With HSE06, we obtain for the neutral Te self-interstitial in SrCuTeO6 (P312) (27-atom cell) a net spin moment of the cell of 3 μB and a largest spin moment on one atom of 0.772 μB.
With MACE-MPA-0 (machine-learned potential), we obtain for HfTi2Ru4Al (Pmmm) a volume of 15 Å³ per atom.
Calculations on MnCoGe (P-62m) with r2SCAN (remark: doubtful: it relaxed to a cell whose proportions differ from the given one's by over 8%) yield a net moment of 1.6 μB per atom. Experiment gives MnCoGe (Pnma) a saturation moment per atom of 1.29 μB (polycrystal, 2 K, magnetometry to 7 T).
With PBEsol, we obtain for β-MoGe2 a theoretical band gap of 0.0 eV. Measurements on MoGe2 (phase not stated) find a band gap of 0 eV (metallic, no gap).
With HISS, we obtain for GaAl3PAs3 (P3m1) a theoretical widest gap near the Fermi level of 2.351 eV and a theoretical gap between filled and empty levels of 2.351 eV.
Calculations on scheelite-type SrCrO4 (001) (12.3 Å film) with HSE06 yield a mean distance to the nearest neighbour of 1.783 Å, a distance between the film's outermost nuclei of 11.12 Å and a shortest distance between two atoms of 1.613 Å.
With PBEsol, we obtain for Pd3Bi (Pmma) a theoretical band gap of 0.0 eV.
With r2SCAN, we obtain for P substituting for Se (site 3 of 4) in W2RuSe4 (P-1) (1 in 16) a lattice constant a of 6.679 Å, a lattice constant b of 6.699 Å, a lattice constant c of 6.806 Å, a mean distance from the doped site to its 3 nearest neighbours of 2.415 Å and a change in volume per atom of -0.476 %.
With PBEsol, we obtain for LaRhAsO (100) (P4/nmm) (8.2 Å film) a theoretical band gap of 0.0 eV.
With PBEsol, we obtain for HfZr5AlAs2 (Amm2) an energy of formation of -0.7 eV per atom.
With HSE06, we obtain for a neutral Mg vacancy defect in Mg3Y3Rh2Zn (P31m) (27-atom cell) a density of states within about 0.4 eV of the Fermi level of 0.573 states/eV per atom.
With r2SCAN+D3(BJ), we obtain for Mo2SSeTe2 (Cm) a hole mass (harmonic mean over directions) of 1.212 m_e.
With LDA, we obtain for Zr2RhNi6 (C2/m) (remark: doubtful: it includes the strain energy of another functional's geometry) an energy of formation of -0.4 eV per atom.
With HSE06, we obtain for an Ir atom occupying a Ga lattice site in chalcopyrite CuGaSe2 (1 in 8) a theoretical widest gap near the Fermi level of 0.541 eV and a theoretical gap between filled and empty levels of 0.000 eV. As measured, undoped CuGaSe2 (chalcopyrite, I-42d) has a band gap of 1.68 eV (300 K).
Calculations on a neutral Ir vacancy (11-fold site) in ZrIr (P21/m) (32-atom cell, Ir-rich) with r2SCAN yield a defect formation energy of 2.5 eV.
Calculations on BaSrSi (100) (Pnma) (4.2 Å film) with r2SCAN yield a theoretical band gap of 0.4 eV.
Calculations on a neutral H vacancy (site 7 of 11) in Sc4H11F (Cm) (32-atom cell, from the pure elements) with r2SCAN+D3(BJ) (remark: doubtful: a label or description may not fit the structure that was computed) yield a defect formation energy of 0.4 eV.
With MACE-MPA-0 (machine-learned potential), we obtain for LaAgOSe (P4/nmm) a bulk modulus of 68 GPa.
Calculations on a neutral Zr vacancy defect in CsCuZrSe3 (Cmcm) (36-atom cell, from the pure elements) with r2SCAN+rVV10 yield a defect formation energy of 7.1 eV.
With HSE12s, we obtain for a (0001) film of TaRh3 (about 11 Å thick) a work function of 4.7 eV.
With r2SCAN+rVV10, we obtain for Mo3VSe8 (P-6m2) a density of states within about 0.4 eV of the Fermi level of 0.116 states/eV per atom, a spin polarisation near the Fermi level of -19.79 % and a largest spin moment on one atom of 1.089 μB.
Calculations on the neutral Sb self-interstitial in ordered Ga0.375Al0.625Sb (R3m) (48-atom cell) with r2SCAN yield a largest shift of a host atom of 2.342 Å.
Calculations on Ag4SnSb (110) (P4/mmm) (10.5 Å film) with r2SCAN yield a density of states within about 0.2 eV of the Fermi level of 0.294 states/eV per atom.
Calculations on an Ag atom occupying a Pt lattice site (site 3 of 3) in Y2Pt3Pd3 (Pmmm) (1 in 12) with r2SCAN+SOC yield a substitution energy of 0.7 eV.